## brunogeierite (iron orthogermanate)
PBEsol results
local spin moment on Fe: 3.34 Bohr magnetons
expt.: ordered moment = 3 μB (for Fe, give or take 0.1, in a non-coplanar order with six propagation vectors, by neutron diffraction, on a single crystal)

## Fe3Al (Fm-3m)
RPBE results
local spin moment on Fe: 2.45 Bohr magnetons
expt.: ordered moment = 2.14 μB (D03, for Fe, the other Fe site, not Fe1)

## D03 GaFe3 (No. 225)
LDA results
local spin moment on Fe: 2.29 Bohr magnetons
expt.: ordered moment = 1.5 μB (for Fe, 298 K, site A)

## YIG garnet
vdW-DF2 results
local spin moment on Fe: 3.56 Bohr magnetons
expt.: ordered moment = 3.75 μB (garnet, for Fe, octahedral (a) site, polarized neutron diffraction)

## iron aluminate spinel
B3LYP results
local spin moment on Fe: 3.30 Bohr magnetons

## Fe2Ca3Si3O12 (No. 230)
rVV10 results
local spin moment on Fe: 3.83 Bohr magnetons

## Fe2(SeO3)3 (P63/m)
PBE+D3 results
remark: D3 may have made this false
local spin moment on Fe: 3.64 Bohr magnetons

## rubidium iron molybdate (No. 164)
revPBE+D3 results
remark: D3 may have made this false
local spin moment on Fe: 3.80 Bohr magnetons
expt.: RbFeMo2O8 (P-3): ordered moment = 3.9 μB (for Fe, 2 K, neutron diffraction)